First-principles data

According to DFT (LDA), Al3InP2Sb2 (Amm2) (remark: doubtful: the gap is so narrow that the bands may be inverted) has a hole mass (harmonic mean over directions) of 0.150 m_e.
According to DFT-r2SCAN, Cd2HgSe3 (P3m1) (remark: without LO-TO splitting) has a highest zone-center phonon frequency of 188 cm-1.
At the LDA+U level, CoAsO4 (C2/m) (+1.2% biaxial strain in the (100) plane) shows a calculated band gap of 1.79 eV.
According to AM05, GaInAl2PSb3 (Amm2) has a formation energy of -0.08 eV/atom.
At the DFT-PBEsol level, HgPdTl2I6 (C2/m) shows a mean electron effective mass of 1.03 m_e.
According to N12, PbHfO3 (C2/m) has a calculated band gap of 2.43 eV. Experimentally, PbHfO3 (perovskite, Pbam) has a band gap of 3.4 eV (optical measurement).
According to SevenNet-l3i5 (machine-learned potential), HfZnO3 (R-3) has a formation energy of -2.60 eV/atom.
At the DFT-r2SCAN level, Sr2Pt2Si5Ge (Amm2) shows a volume of 18.9 Å³/atom.
According to LAK, Ti4BN3 (Pm-3m) (at the lattice parameters of Zr4BN3) has a density of states within about 0.2 eV of the Fermi level of 0.479 states/eV per atom.
At the DFT-PBEsol level, Ga2In5P5As2 (R3m) (under biaxial strain of +1.5% in the (0001) plane) shows a lowest optical phonon at the zone centre (negative if imaginary) of 29.77 cm⁻¹.
At the DFT-r2SCAN level, TiHfMg2O6 (R3) (uniaxial [0001] strain of -1.5%) shows a static dielectric constant of 20.6.
At the r2SCAN+D4 level, InKMg2S4 (I-42m) shows a volume of 24.7 Å³/atom.
According to DFT-PBEsol, CdIn2SiO6 (R3) has an elastic constant C33 of 218.6 GPa, an elastic constant C44 of 48.62 GPa, a Poisson's ratio (Hill average) of 0.336, a longitudinal speed of sound in a polycrystal of 6.063 km/s, a transverse speed of sound in a polycrystal of 3.012 km/s and an elastic Debye temperature of 446.6 K.
According to DFT-PBEsol, Cu3PtTa2 (R-3m) has an elastic constant C33 of 351.2 GPa, an elastic constant C44 of 113.7 GPa, a Poisson's ratio (Hill average) of 0.334, a longitudinal speed of sound in a polycrystal of 4.780 km/s, a transverse speed of sound in a polycrystal of 2.389 km/s and an elastic Debye temperature of 331.5 K.
At the PBE0-1/3 level, AlZnPS (R3m) (under biaxial strain of +1% in the (10-10) plane) shows a calculated band gap of 4.14 eV.
According to r2SCAN+SOC, RhMo2Nb2Ta (I4mm) has a volume of 16.5 Å³/atom.